Calculated properties

As measured, MnTe (P63/mmc) has an ordered moment of 5 μB (NiAs type, for Mn).
Q: What does PBEsol give for MnTe in P63/mmc?
A: The mean Fermi velocity is 3.146 10⁵ m/s and the largest spin moment on one atom is 3.744 μB.

Task: estimate the PBE result for KSc2CuO4 in C2/m (at 2 GPa).
Answer: volume 14 Å³ per atom

Task: estimate the PBEsol result for Ta3VC2 in P63/mmc.
Answer: density of states within about 0.4 eV of the Fermi level 0.687 states/eV per atom, spin polarisation near the Fermi level -0.42 % and largest spin moment on one atom 0.982 μB

Task: estimate the PBE0 result for LiAuClI in Pmm2.
Answer: calculated band gap 3.0 eV

Task: estimate the PBE result for Mg7Nb in Fm-3m.
Answer: density 2.575 g/cm³, mean distance to the nearest neighbour 3.107 Å, lattice constant a 8.787 Å and mean distance from the Nb site to its 12 nearest neighbours 3.107 Å

Q: What does SevenNet-l3i5 (machine-learned potential) give for HfNbO4 in R-3m?
A: The volume is 11 Å³ per atom.

Task: estimate the MACE-MPA-0 (machine-learned potential) result for HfV2Si3C6 in P31m.
Answer: volume 12 Å³ per atom

When Nb (cubic, Im-3m) is measured, the density is 8.57 g/cm³ (298 K).
Q: What does PBE give for omega-Nb in P6/mmm?
A: The density is 8.345 g/cm³, the mean distance to the nearest neighbour is 2.681 Å, the lattice constant a is 4.888 Å, the lattice constant c is 2.681 Å and the mean distance from the Nb site to its first shell of neighbours is 3.000 Å.

As measured, unstrained HfSe2 (P-3m1) has a band gap of 1.1 eV.
Task: estimate the HSEsol result for 1T-HfSe2 ((0001) biaxial strain, ε = +1.5%).
Answer: calculated band gap 0.9 eV

Experimentally, SrRuO3 (Pnma) has a volume of 12.08 Å³/atom (diffraction).
Q: What does r2SCAN give for cubic SrRuO3 (remark: not the ground state)?
A: The volume is 12 Å³ per atom.

Task: estimate the PBEsol result for Si2CrMo2N5 in R3m (remark: not the ground state).
Answer: volume 9 Å³ per atom

Q: What does PBEsol give for Fe13Mn3 in P4/mmm?
A: The density of states within about 0.4 eV of the Fermi level is 1.121 states/eV per atom, the spin polarisation near the Fermi level is 42.28 % and the largest spin moment on one atom is 2.224 μB.